DFT results

CdGeO3 in R-3c | PBEsol | mean atomic volume: 10 Å³/atom; vs experiment: CdGeO3 (C2/c): volume 12.98 Å³/atom (diffraction)
Co₂IrLu₃ in P-3m1, No. 164 | GAM | net spin moment: 0.1 μ_B/atom
GeF₄ in Fdd2, No. 43 | PBE0 | calculated VBM–CBM gap: 8.6 eV
B11 AuTi, (001) plane strained biaxially by -1% | LDA | calculated VBM–CBM gap: 0.0 eV
Na3LiAl4C4 in P-6m2 | r2SCAN | E_f: 0.1 eV per atom
Y₄CaSrO₈ in Amm2, No. 38, (001) plane strained biaxially by +2.4% | DD-r2SCANH | calculated minimum direct band gap: 5.899 eV
In₂CoSi₂ in C2/m, No. 12 | r2SCAN | near-Fermi-level density of states (DOS, window half-width ≈ 0.2 eV): 0.464 states/eV per atom
Cd₄BeS₅ in I-4, No. 82 | r2SCAN | calculated minimum direct band gap: 2.034 eV
AlZnCo₂Rh₂Ti₂ in Imma, No. 74 | HSE03 (remark: doubtful: it includes the strain energy of another functional's geometry) | ΔE vs. P-4m2 order: -5.726 meV/atom
ReCs₂F₆ in P-3m1, No. 164, (0001) plane strained biaxially by +1.5% | PBEsol | net spin moment: 0.3 μ_B/atom
S in P21/c | r2SCAN+D3(BJ) | lattice parameter a: 9.700 angstrom | unit-cell edge length b: 7.680 angstrom | ρ_calc: 2.189 g/cc | nearest-neighbor distance averaged over all atoms: 2.002 angstrom | conventional unit cell angle β: 102.4 ° | minimum first-shell coordination distance d_min of S: 1.974 angstrom; vs experiment: a = 9.68, b = 7.641, c = 9.409 Å (163 K, X-ray structure analysis, on the paper's own axes), density 2 g/cm³ (monoclinic, 298 K)
Al2SbAs in R-3m | r2SCAN+D4 (remark: doubtful: the gap is so narrow that the bands may be inverted) | reciprocal of the direction-averaged inverse hole effective mass: 0.214 m₀
SnIn₂FeO₆ in R-3, No. 148, spins antiparallel between neighbouring (10-10) planes | r2SCAN | largest local spin magnetic moment μ_spin: 3.606 μ_B
C7H4Cl2O in P21, +3% biaxial strain in the (001) plane | HSE06+D3 (remark: doubtful: the result may have an error that comes from the set-up or the analysis) | conduction-band effective mass: 4.38 m₀
SnGe6Se3S2Te2 in Imm2, at 4 GPa | PBEsol | mean atomic volume: 22 Å³/atom
CoZrSi in P6₃mc, No. 186 | PET-OMat-S (machine-learned potential) | E_f: -0.7 eV per atom